{"formula": "Ba3Sr4O7", "sg": "Immm, #71", "xc": "DFT-HSE06", "theoretical smallest valence-to-conduction band separation at the same k-point [eV]": 3.86, "theoretical band gap including spin-orbit coupling [eV]": 3.76, "density [g/cc]": 5.49, "energy above the convex hull of competing phases [meV atom⁻¹]": 34}
{"formula": "Zn4Te3S", "sg": "R3m, #160", "xc": "DFT-r2SCAN", "a-axis lattice thermal conductivity at room temperature (r2SCAN, phonon BTE) [W/(m K)]": 6.50, "lattice thermal conductivity along the b axis at room temperature (BTE, r2SCAN) [W/(m K)]": 6.50, "κL along c at room temperature (r2SCAN-BTE) [W/(m K)]": 6.51, "Λ at κ_cum/κL = 0.5 (r2SCAN phonon BTE, 300 K) [nm]": 114.1, "isotopically pure average lattice thermal conductivity at room temperature (r2SCAN, BTE) [W/(m K)]": 6.63, "4ph scattering rate Γ_4ph normalised by the total rate for heat-carrying modes at room temperature (BTE with r2SCAN force constants) [%]": 16.0}
{"formula": "NiIr3", "sg": "I4/mmm, #139", "xc": "DFT-r2SCAN", "largest local moment [Bohr magnetons]": 0.75, "Js [T]": 0.28, "absolute DOS spin polarization at EF [%]": 20, "energy advantage of parallel spin alignment over the best alternative arrangement [meV per magnetic atom]": 16}
{"formula": "Ca2HgTl", "sg": "Amm2, #38", "xc": "DFT-r2SCAN", "K0 [GPa]": 37}
{"formula": "V4Zn5", "sg": "I4/mmm, #139", "case": "(100) facet", "xc": "DFT-r2SCAN", "surface energy σ [J m⁻²]": 1.8}
{"formula": "Y2O2Te", "sg": "I4/mmm, #139", "xc": "DFT-r2SCAN", "shear modulus G [GPa]": 43, "E-modulus [GPa]": 109}
{"formula": "ThTiO4", "sg": "I4_1/amd, #141", "xc": "HSE06, with a core hole", "spread of O 1s binding energies across sites (HSE06) [eV]": 0.00}
{"formula": "Fe3Co4Si", "sg": "R-3m", "case": "(11-20) surface", "xc": "DFT-r2SCAN", "E_vac − EF [eV]": 4.9}
{"formula": "AgCuCdSnSe4", "sg": "I-4, #82", "xc": "DFT-HSE06", "maximum directional lattice thermal conductivity κ_lat at room temperature (BTE with HSE06 force constants) [W/(m K)]": 2.12}
{"formula": "HfZr2C2", "sg": "Fddd", "case": "(013) surface", "xc": "DFT-r2SCAN", "E_vac − EF [eV]": 3.4}
{"formula": "orthorhombic perovskite SrRuO3", "xc": "r2SCAN, with independent particles", "k_film(365 nm)": 1.48, "film refractive index at 365 nm": 2.27}
{"formula": "SiO2", "sg": "I-42d, #122", "xc": "DFT-r2SCAN", "mean atomic volume [A^3/atom]": 15, "experiment": "SiO2 (P3121): volume 12.58 Å³/atom (diffraction)"}
{"formula": "ZrTa2N4", "sg": "Cmcm, #63", "xc": "the RPA on formation and cohesion (on r2SCAN's orbitals)", "remark": "from hcp Zr", "formation energy in the random phase approximation [eV per atom]": -1.30}
{"formula": "Y3Rh4Hg", "sg": "R-3m, #166", "case": "(01-18) facet", "xc": "DFT-PBEsol", "E_vac − EF [eV]": 3.8}
{"formula": "CuAlS2", "sg": "R-3m, #166", "xc": "DFT-HSE06", "theoretical band gap [eV]": 2.5, "experiment": "CuAlS2 (chalcopyrite, I-42d): band gap 3.49 eV"}
{"formula": "Ca2YAu3", "sg": "Cmcm, #63", "xc": "r2SCAN+rVV10", "density [g/cc]": 8.70, "energy above the convex hull of competing phases [meV atom⁻¹]": 8, "E_coh [eV per atom]": 4.22, "N(EF) [per eV per atom]": 0.48}
{"formula": "CaPo", "sg": "Fm-3m", "xc": "r2SCAN+rVV10", "shear modulus G [GPa]": 24, "E-modulus [GPa]": 59}
{"formula": "La3BiO6", "sg": "I2_13, #199", "xc": "DFT-HSE06", "theoretical band gap [eV]": 3.8}
{"formula": "Ag2BeSiTe4", "sg": "I-4, #82", "xc": "HSE06+D3", "theoretical smallest valence-to-conduction band separation at the same k-point [eV]": 2.03, "density [g/cc]": 5.97, "energy above the convex hull of competing phases [meV atom⁻¹]": 6}
{"formula": "SrPd2Zn2", "sg": "I4/mmm, #139", "case": "(101) facet", "xc": "DFT-r2SCAN", "E_vac − EF [eV]": 3.1}
{"formula": "FeSi-type RuSi", "sg": "P2_13, #198", "xc": "G0W0 from r2SCAN", "theoretical Eg,dir − Eg (G0W0, no excitonic effects) [eV]": 0.12}
{"formula": "LaPd2Te2", "sg": "Pnma", "xc": "DFT-r2SCAN", "K0 [GPa]": 78}
{"formula": "Sr2Al2O5", "sg": "Ima2, #46", "xc": "r2SCAN+rVV10", "mean atomic volume [A^3/atom]": 12}
{"formula": "Au12HgSn6", "sg": "R-3, #148", "xc": "r2SCAN+rVV10", "magnetic moment [μB/atom]": 0.0}